First-principles data

## monoclinic Pr3GaSe2 (C2/m), temperature: 300
r2SCAN meta-GGA results
remark: without scattering by electrons; metallic, and in good metals electrons carry most of the heat; the lattice part leaves out scattering by electrons, so may be too high
lattice thermal conductivity along the most conductive direction at room temperature (BTE, r2SCAN): 10.92 W m-1 K-1
lattice contribution to the thermal conductivity at room temperature (directional average, single isotope per element, r2SCAN + BTE): 10.06 W m-1 K-1
lattice contribution to the thermal conductivity along a at room temperature (Boltzmann transport, r2SCAN functional): 10.75 W m-1 K-1
lattice contribution to the thermal conductivity along b at room temperature (Boltzmann transport, r2SCAN meta-GGA): 9.05 W m-1 K-1
κ_L along c at room temperature (r2SCAN-BTE): 10.44 W m-1 K-1

## triclinic FeWO4 (iron tungstate) (P-1)
r²SCAN+U results
volume per atom: 11.3 Å³/atom
measured: FeWO4 (P2/c): volume = 11.66 Å³/atom (diffraction)

## tetragonal Zn2OSe (I-42d)
HSE06 hybrid DFT results
computed band gap: 1.76 eV

## Rb2HgAsBr6 (Fm-3m)
r²SCAN+rVV10 results
shear modulus G: 9 GPa
E: 23 GPa

## La2NiRhO6 (P21/c), (111) surface
r2SCAN meta-GGA results
surface energy per unit area: 1.34 J/m²

## tetragonal BaCaBi (P4/nmm)
r²SCAN+rVV10 results
ΔE_f: -0.98 eV atom⁻¹

## hexagonal Ba3Ti3O6(BO3)2 (P-62m), carriers: electrons
HSE06 with spin-orbit coupling where it matters, at 300 K results
HSE06 electron DOS mass: 1.38 m0

## monoclinic CsBSe3 (P21/c)
r2SCAN meta-GGA results
ε_∞ (r2SCAN): 4.56